Computed values

According to DD-RSH-CAM with spin-orbit coupling, 2H-SnS2 (space group P-3m1) (on the r2SCAN+rVV10 structure) has a calculated band gap of 2.69 eV. As measured, it has a band gap of 2.28 eV (single crystal, XPS and inverse photoemission). According to revPBE, BrOTi (space group #59) has a volume of 24.8 Å³ per atom. In experiments on it, the volume is 18.77 Å³/atom (diffraction). According to r2SCAN+D3, O4WZn (space group #13) has a formation energy of -2.15 eV per atom. In the lab, it shows a formation enthalpy of -294.6 kcal/mol (sanmartinite, 298 K). According to optB88-vdW, monoclinic Cu2GeS3 has a longitudinal speed of sound of 5.16 km/s, a transverse speed of sound of 2.70 km/s and a Debye temperature of 334 K. When it is measured, the longitudinal speed of sound is 5.66 km/s (298 K, ultrasonic) and the Debye temperature is 254 K (300 K). At the optB86b-vdW level, D019 Al3La shows a volume of 22.1 Å³ per atom. According to RPBE, Br2Mn (space group #164) has a calculated band gap of 2.28 eV. In the lab, Br2Mn (P-3m1) shows a band gap of 4.4 eV (film, 1 layer, 1.7 K, scanning tunnelling spectroscopy). At the vdW-DF3-opt2 level, ClH4N phase III shows a volume of 9.2 Å³ per atom. According to PBE0, zinc-blende BeSe (space group #216) has a calculated band gap of 4.17 eV. In experiments on BeSe (F-43m), the band gap is 4.2 eV. According to GGA-PBE, garnet-type Al2Co3O12Si3 has a calculated band gap of 1.08 eV. At the BEEF-vdW level, rock-salt HK shows a volume of 23.8 Å³ per atom. In experiments on it, the volume is 23.15 Å³/atom (diffraction). At the revTPSS level, wolframite-type InNbO4 shows a formation energy of -2.24 eV per atom. According to mBJ, orthorhombic O3PbSr (with r2SCAN cell and atomic positions) has a calculated least direct gap of 1.08 eV. Experimentally, it has a band gap of 1.76 eV (optical).